Simulation summary

Compound	Space group	System	Method	Mean atomic volume [Å^3/atom]	experiment
PtS	P4_2/mmc	+2% (001) biaxial strain	SevenNet-0 (machine-learned potential)	19.6	unstrained PtS (P42/mmc): volume = 18.36 Å³/atom (diffraction)